formula & symmetry & system & theory & remark & result & experiment \\
\hline
TlAlPAs & P3m1, #156 & (11-20) surface plane, 12.3 Å film & PBE & - & theoretical min. direct gap 0.562 eV & - \\
BeCl2 & C2/c, #15 & S incorporated on the Cl sublattice (S_Cl), 1 in 20 & rev-vdW-DF2 & doubtful: it relaxed to a cell whose proportions differ from the given one's by over 8% & net magnetic moment of the simulation cell (spin only) 1 μB; highest spin moment of any atom 0.497 μB & - \\
FeSi-type CoSi & - & neutral vacant Co site (Va_Co), 32-atom cell & PBEsol & - & average outward movement of the atoms coordinating the defect site -0.033 Å; maximum host-atom displacement Δr_max 0.089 Å & - \\
Ta2ZnS4 & P-3m1 & Ni substituting for Zn, 1 in 4 & PBE+D3(BJ) & - & net magnetic moment of the simulation cell (spin only) 0.781 μB; highest spin moment of any atom 0.460 μB & - \\
Ni3Sn4 & C2/m & (001) surface, 15.0 Å film & PBEsol & - & surface energy σ 1.08 J m⁻² & - \\
AlGa3P4 & P-43m & - & PBEsol & - & volume 20.2 Å3/atom & - \\
GaAl2N3 & Cm, #8 & neutral Al on the Ga site (Al_Ga) (site 1 of 2), 36-atom cell, from the pure elements & MACE-MPA-0 (machine-learned potential) & - & formation energy -1.88 eV & - \\
fcc Ca & Fm-3m & (110) surface, 17.4 Å film & SCAN & - & work function 2.91 eV & Ca (Fm-3m): work function = 2.87 eV \\